DFT results

## CuSnBi (space group F-43m, #216)
PBEsol results
V/N: 24 Å^3/atom

## Mn2CoAl3 (space group P4/mmm, #123)
PBEsol results
B0: 152 GPa

## α-tin, +6.75% shear deformation between [110] and [001]
r2SCAN results
mean nearest-neighbour (NN) spacing: 2.815 Å
d_min(Sn–first shell): 2.815 Å
first-shell Sn bond distance (max.): 2.879 Å

## MoPd3 (space group I4/mmm, #139)
SCAN+rVV10 results
ΔEf: -0.1 eV atom⁻¹

## AgCuN2 (space group C2/m)
PBEsol results
ΔEf: 1.1 eV atom⁻¹

## BaCa3Te4 (space group P4/mmm, #123)
TASK results
theoretical energy band gap: 2.7 eV

## CoAsO4 (space group C2/m, #12), under biaxial strain of +2.4% in the (100) plane
rVV10 results
elastic strain energy: 16.51 meV/atom
direction-averaged in-plane stress σip (positive for tension): 9.944 GPa

## La2Rh2Ag (space group P2/m, #10), under biaxial strain of -1.2% in the (001) plane
BEEF-vdW results
mean density of states in a window of roughly ±0.2 eV centred on EF: 0.562 states/eV per atom

## tetraarsenic triselenide (space group R-3m, #166)
MACE-MPA-0+D3(BJ) (machine-learned potential) results
elastic stiffness constant C44: 31.43 GPa
Poisson's ratio (Voigt–Reuss–Hill average): 0.300

## BaAg3Ge (space group I4mm, #107)
HISS results
frequency of the lowest Γ-point optical mode (negative values denote imaginary frequencies): 10.00 cm⁻¹

## Fe2NiSn (space group F-43m)
HSE06 results
ΔEf: -0.1 eV atom⁻¹

## ScInN2 (space group R3m, #160), under biaxial strain of -1% in the (0001) plane
PET-MAD-S 1.6+D3(BJ) (machine-learned potential) results
elastic strain energy: 2.489 meV/atom
direction-averaged in-plane stress σip (positive for tension): -2.751 GPa

## beta-beryllium oxide
PBEsol on HSE06 bands+SOC results
directionally averaged electron mobility at 300 K: 431.3 cm²/Vs
electron mobility in the ab plane at 300 K: 405.6 cm²/Vs
μn (∥ c, T = 300 K): 482.7 cm²/Vs

## WCu3Al4 (space group Cmmm, #65)
PBEsol results
ΔEf: -0.1 eV atom⁻¹

## SnCdZnO3 (space group P-3m1, #164)
HISS results
V/N: 13 Å^3/atom

## Pt2CuGa2 (space group P-3m1, #164)
PBEsol results
V/N: 16 Å^3/atom

## barium titanate (space group P2_1/m, #11)
PBEsol results
Debye temperature from elastic constants: 324.8 K

## In2Ga3P3S3 (space group Pmm2, #25)
HSE06 results
theoretical minimum direct energy gap: 2.158 eV
harmonic mean of the directional hole effective masses: 0.878 mₑ

## K2YBiSe4 (space group P2/m, #10)
mBEEF results
V/N: 30 Å^3/atom

## MgTl2ZnF6 (space group Fm-3m, #225)
vdW-DF2 results
ΔEf: -2.8 eV atom⁻¹

## Ga5Sb3Se3 (space group Pmm2, #25)
HLE17 results
average electron effective mass: 0.09 mₑ

## Ga3Al2P3As2 (space group Imm2, #44)
MACE-MPA-0 (machine-learned potential) results
B0: 83 GPa

## Cu2CdSnTe4 (space group I-42m, #121)
MACE-MPA-0 (machine-learned potential) results
remark: without LO-TO splitting
maximum zone-center phonon frequency (no LO-TO splitting): 173 cm⁻¹
experiment: highest zone-centre phonon = 196 cm⁻¹ (powder, Raman)

## InAlSe3 (space group C2/m), at 3 GPa
r²SCAN0 results
theoretical energy band gap: 2.2 eV